crystal  space group  case  functional  atomic volume [Å3/atom]  experiment
CuCdBa  #187  -  LDA  26.4  -
CuBaSi  #194  -  PBEsol  24.1  -
Ta5Mo3  Pmm2  -  HSE06  17.0  -
PbSn3Ge4Si4  #1  -  PBEsol  25.6  -
Hg3STe2  #156  -  PBEsol  31.3  -
Ag2BaSiTeS2Se  #8  -  SevenNet-0 (machine-learned potential)  26.9  -
SrAlSi  P4/nmm  -  N12  22.4  -
H2SeCl  #1  -  rVV10  19.1  -
1T-PtS2  #164  under an applied pressure of 3 GPa  rev-vdW-DF2  17.0  PtS2 (P-3m1) at ambient pressure: volume 18.26 Å³/atom (diffraction)
KNaTl2I4  P2/m  -3% uniaxial strain along [100]  PBEsol  39.3  -
α-GaN  -  (11-20)-plane biaxial strain: +3%  BEEF-vdW  12.4  unstrained GaN (P63mc): volume 11.52 Å³/atom (diffraction)
Hg2Ag2P2Se5S3  #1  -  LDA  22.3  -
Al2PtV  #123  -  PET-MAD-S 1.6 (machine-learned potential)  14.2  -
Si-III  -  (001)-plane biaxial strain: -2.4%  B1WC  17.2  unstrained Si (Ia-3): volume 18.26 Å³/atom (diffraction)
Sc3Ir2Zn  P4/mmm  -  HSE06  17.2  -
ScK3Cl6  #148  [0001] axis strained uniaxially by +0.8%  HSE12  31.2  -
PtIrSr2N2  #47  -  HSE06  18.6  -
Y2Sc6C  Fm-3m  -  SevenNet-0 (machine-learned potential)  24.6  -
BiCd2Ag3O6  #12  (010)-plane biaxial strain: -3%  r2SCAN  15.3  -
BeCd2Zn5S8  R3m  -  PBEsol  19.9  -
WMoTa10  #12  (001)-plane biaxial strain: -0.75%  r2SCAN  17.5  -
TaLaBa2Se6  #148  -  BLYP  33.1  -
ε-Ti2N  P42/mnm  -  HSE06  12.1  volume 12.37 Å³/atom (diffraction)
Ga2ZnAgLa  #119  -  r2SCAN  20.3  -
MoN  #189  -  SOGGA  10.5  MoN (P63mc): volume 10.01 Å³/atom (diffraction)
Ag2CuSr3As3  #155  under an applied pressure of 4 GPa  HSE06  23.0  -
Sn2Nb3Hf  #38  -  TM  19.4  -
C2GeSi5  Pmm2  -  GFN1-xTB (tight binding)  16.5  -
Al2NiSc  #63  -  BEEF-vdW  16.0  -
Ga2HgSe4  #111  -  LDA  24.7  -
Al3In2P5  #119  -  SCAN  22.3  -
Al5P4Sb  #82  (001)-plane biaxial strain: -3%  r2SCAN  21.3  -